{"compound": "Na₃Bi (sodium bismuthide)", "space_group": "Fm3̄m, cubic", "method": "PBEsol", "V/N [Å3/atom]": 27}
{"compound": "ordered W₀.₅Mo₀.₅O₃", "space_group": "Cmm2, orthorhombic", "system": "[100] axis strained uniaxially by +2%", "method": "MACE-MPA-0 (machine-learned potential)", "V/N [Å3/atom]": 15}
{"compound": "TaMoSTe₃", "space_group": "P3m1, trigonal", "system": "[11̄00] axis strained uniaxially by -1.2%", "method": "rev-vdW-DF2", "V/N [Å3/atom]": 24}
{"compound": "CsSbP₂O₈", "space_group": "P3̄, trigonal", "system": "[0001] axis strained uniaxially by -0.8%", "method": "PBEsol", "V/N [Å3/atom]": 16, "experiment": "unstrained CsSbP2O8 (P-3): volume = 15.50 Å³/atom (293 K, diffraction)"}
{"compound": "YGa₃O₆", "space_group": "R3, rhombohedral", "system": "-3% equibiaxial strain in (0001)", "method": "MACE-MPA-0 (machine-learned potential)", "V/N [Å3/atom]": 11}
{"compound": "HgZnS2", "space_group": "P3m1", "method": "SevenNet-0 (machine-learned potential)", "V/N [Å3/atom]": 24}
{"compound": "BiSbSTe₂", "space_group": "R3m, rhombohedral", "method": "PET-MAD-S 1.6+D3(BJ) (machine-learned potential)", "V/N [Å3/atom]": 31}
{"compound": "ordered BaZr₀.₅Ti₀.₅O₃", "space_group": "P4/mmm, tetragonal", "system": "[001] axis strained uniaxially by -1.5%", "method": "PET-OMat-S+D3(BJ) (machine-learned potential)", "V/N [Å3/atom]": 14}
{"compound": "Ca₂TaSnO₆", "space_group": "P4/mmm, tetragonal", "system": "pressurized to 10 GPa", "method": "PET-OMat-S (machine-learned potential)", "V/N [Å3/atom]": 13}
{"compound": "YNbO4", "space_group": "P4/nbm", "method": "PBEsol", "V/N [Å3/atom]": 12, "experiment": "YNbO4 (C2/c): volume = 12.22 Å³/atom (diffraction)"}
{"compound": "Ag4Br3Cl", "space_group": "Pm-3m", "method": "r2SCAN", "V/N [Å3/atom]": 23}
{"compound": "β′-AuZn", "method": "r2SCAN", "V/N [Å3/atom]": 16, "experiment": "volume = 15.48 Å³/atom (diffraction)"}